First-principles data

orthorhombic ZrPd5 (Cmmm, #65) was studied in AM05, where its density of states within about 0.2 eV of the Fermi energy equals 0.452 states/eV per atom.

Within PBEsol, rhombohedral KB2BiO6 (R-3, #148) (cell parameters taken from KB2SbO6) is found to have a lowest zone-centre optic mode frequency (negative when imaginary) of 111.9 1/cm, an average ε∞ of 3.812, a directionally averaged long-wavelength refractive index of 1.952 and a ne − no of -0.429.

Within r²SCAN, Ni3Sn (P63/mmc) (+0.8% biaxial strain in the (0001) plane) is found to have a unit cell dimension a of 5.287 Å, a lattice parameter c of 4.183 Å, a crystal density of 9.668 g/cm3, an average nearest-neighbor distance of 2.550 Å, a minimum distance from Sn to its nearest neighbors of 2.631 Å and a distance from Sn to its farthest first-shell neighbor of 2.644 Å. In the lab, unstrained Ni3Sn (DO19 (r), P63/mmc) shows a = 5.286, c = 4.243 Å.

Within PBEsol, monoclinic Pb2SnF8 (C2/m, #12) is found to have a lowest zone-centre optic mode frequency (negative when imaginary) of 57.35 1/cm, an average ε∞ of 2.886 and a directionally averaged long-wavelength refractive index of 1.699.

Within PBEsol, tetragonal ordered In0.8Al0.2Sb (I-4m2, #119) is found to have a bulk elastic modulus of 44 GPa.

Within HSE06, MoN (P63/mmc) (-1.2% biaxial strain in the (10-10) plane) is found to have a theoretical band gap of 0.0 eV. When unstrained MoN (P63mc) is measured, the band gap is 0 eV (a metal, no gap).

Within PBEsol, Ru3Co2Al5 (P2/m) is found to have an atomic volume of 12 A^3/atom.

Within mBJ, rhombohedral Sc2InYN4 (R-3m, #166) is found to have a theoretical direct band gap of 2.389 eV.

Within WC, trigonal CaSn2Se3 (P-3m1, #164) is found to have a ΔEf of -0.9 eV atom⁻¹.

Within HSE06, delta-WN (applied [1-100]–[11-20] shear of +5.4%) is found to have a theoretical band gap of 0.0 eV.

orthorhombic W2MoC2Si (Amm2, #38) was studied in HSE06 (remark: doubtful: it includes the strain energy of another functional's geometry), where its ΔEf equals 0.0 eV atom⁻¹.

Within HSE06, hexagonal Ti4AuSiC2 (P-6m2, #187) is found to have a theoretical band gap of 0.0 eV.